{"formula": "chalcopyrite-type ZnSnP2", "xc": "r2SCAN", "V/N [Å³ per atom]": 22.6}
{"formula": "InAlMgO4", "sg": "R3m", "xc": "PBEsol", "static dielectric constant κ": 8.9}
{"formula": "MoZrTaSe6", "case": "2D sheet", "xc": "r2SCAN", "net magnetic moment μ [μ_B/atom]": 0.25}
{"formula": "Sb2Sr2CaCu2O8", "sg": "I4/mmm", "xc": "RPBE", "remark": "doubtful", "N(E) within ~0.4 eV of E_F [states/eV per atom]": 0.160}
{"formula": "NiMo", "sg": "P4/mmm", "xc": "PBE", "calculated band gap [eV]": 0.00}
{"formula": "Cd4SSeTe2", "sg": "Pm", "case": "at 1 GPa", "xc": "PBEsol", "a [Å]": 7.155, "lattice constant b [Å]": 4.369, "length of lattice vector c [Å]": 7.555, "mass per unit volume [g cm⁻³]": 5.736, "average nearest-neighbor distance [Å]": 2.607, "shortest S–neighbor distance in the first coordination shell [Å]": 2.505}
{"formula": "β-tridymite SiO2", "sg": "P6_3/mmc", "case": "+0.8% biaxial strain in the (10-10) plane", "xc": "GLLB-SC", "remark": "doubtful", "directionally averaged hole effective mass (harmonic mean) [m₀]": 1.644}
{"formula": "Li2SbNbO6", "sg": "P4/m", "xc": "SevenNet-l3i5 (machine-learned potential)", "K_0 [GPa]": 139}
{"formula": "WMo3S8", "sg": "Pmm2", "case": "at 4.5 GPa", "xc": "PBE+D3(BJ)", "longest S bond length in the first coordination shell [Å]": 2.391, "relative change in volume ΔV/V_0 [%]": -6.296}
{"formula": "GeSn5N8", "sg": "F-43m", "case": "-1.5% uniaxial strain along [001]", "xc": "HSE06@PBE", "calculated smallest direct gap [eV]": 1.484}
{"formula": "TiZn2", "sg": "Fd-3m", "xc": "r2SCAN", "remark": "without LO-TO splitting", "highest Γ-point phonon frequency [1/cm]": 324}
{"formula": "Tl2LiSbI6", "sg": "Fm-3m", "xc": "HSE06", "calculated smallest direct gap [eV]": 2.734}
{"formula": "Pb2ZrTiO6", "sg": "Amm2", "xc": "PBE", "E_f [eV atom⁻¹]": -2.38}
{"formula": "HfSnO4", "sg": "Cmmm", "case": "-0.75% biaxial strain in the (001) plane", "xc": "HSE06@PBE", "calculated smallest direct gap [eV]": 4.248}
{"formula": "FeSO4", "sg": "Pnma", "case": "+1% uniaxial strain along [001]", "xc": "PBEsol", "a [Å]": 8.658, "lattice constant b [Å]": 6.661, "length of lattice vector c [Å]": 4.855, "mass per unit volume [g cm⁻³]": 3.604, "average nearest-neighbor distance [Å]": 1.569, "shortest S–neighbor distance in the first coordination shell [Å]": 1.474, "measured": "FeSO4 (Pnma): a = 8.704, b = 6.801, c = 4.787 Å (293 K, diffraction, on the paper's own axes); unstrained FeSO4 (phase not stated): density = 3.7 g/cm³"}
{"formula": "InGaCdO4", "sg": "R3m", "xc": "PBE+D3(BJ)", "average electron effective mass [m₀]": 0.14}